Q: What does HSE give for LiAlSi2O6 (No. 1)?
A: The calculated electronic band gap is 6.79 eV.

In experiments on RhAsS (phase not stated), the band gap is 1.2 eV.
Task: estimate the G0W0 with spin-orbit coupling result for RhAsS (No. 198).
Answer: calculated electronic band gap 1.85 eV

Experiment gives CdS (P63mc) a band gap of 2.42 eV (wurtzite, at Γ).
Q: What does GW (G0W0 from r2SCAN) give for hexagonal CdS?
A: The calculated electronic band gap is 2.42 eV.

Task: estimate the PBE0 result for Y3BO6 (No. 36).
Answer: calculated electronic band gap 6.89 eV

Task: estimate the HSE result for ZrGeF6 (R3).
Answer: calculated electronic band gap 6.27 eV

Q: What does HSE give for RbLu2F7 (C2/m)?
A: The calculated electronic band gap is 8.78 eV.

Q: What does r²SCAN give for RbLi(NO3)2 (C2)?
A: The calculated electronic band gap is 3.99 eV.

Task: estimate the r2SCAN+U result for Na2MoO3(SeO3) (No. 173).
Answer: calculated electronic band gap 3.22 eV

Task: estimate the HSE result for Sm30O44(O2) (No. 8) (remark: 4f levels left out).
Answer: calculated electronic band gap 5.13 eV

Task: estimate the r²SCAN result for Li2NiGa2 (No. 166).
Answer: calculated electronic band gap 0.00 eV

Task: estimate the HSE result for Tl3Hf2Br9 (No. 176).
Answer: calculated electronic band gap 1.35 eV

In experiments on Ba2ThS6 (P42/nmc), the band gap is 2.46 eV (optical measurement).
Task: estimate the HSE result for Ba2ThS6 (I41/amd).
Answer: calculated electronic band gap 1.91 eV